[PBE+D3(BJ)] tetragonal SrSi2(110) slab [I41/amd], 7.7 Å film: theoretical energy gap = 0.0 eV; vs experiment: bulk SrSi2 (P4332): band gap 0.04 eV (polycrystal, electrical transport)
[DFT-HSE06] rhombohedral CdHgZn3S5(11-20) slab [R3m], 5.9 Å film: theoretical energy gap = 2.8 eV